Simulation summary

IrNb2PtSi2 (Pmc21), 1 + 1 superlattice by r²SCAN+rVV10+SOC => cell volume per atom 14.8 Å^3/atom
CaF2-type platinum dialuminide by SevenNet-l3i5 (machine-learned potential) => E_f -0.92 eV/atom [observed: formation enthalpy = -252 kJ/mol (quoted from the de Boer and Pretorius compilations)]
ordered Si0.5Ge0.5O2 (I-4), 3 + 3 superlattice by r²SCAN => effective mass of electrons 0.68 m0
AlMo2Nb (P4/mmm) by mBEEF (remark: doubtful: it includes the strain energy of another functional's geometry) => E_f -0.09 eV/atom
ordered Os4Al0.5Ga0.5 (P4/m), 1 + 1 superlattice by r²SCAN => ρ_calc 19.04 g/cm3, mean NN distance 2.673 Å, lattice parameter a 6.071 Å, unit-cell parameter c 3.830 Å, Al–neighbour distance averaged over the 12 closest atoms 2.712 Å, Ga–neighbour distance averaged over the 12 closest atoms 2.729 Å
Ag8Bi2InSb (P-4m2), 1 + 1 superlattice by AM05 (remark: doubtful: it includes the strain energy of another functional's geometry) => E_f 0.05 eV/atom
Ge2Ta3Ti3 (R-3), 2 + 2 superlattice by GGA-PBEsol => E_f -0.33 eV/atom
scandium niobate (ScNbO4) (P21212) by r²SCAN => E_f -3.31 eV/atom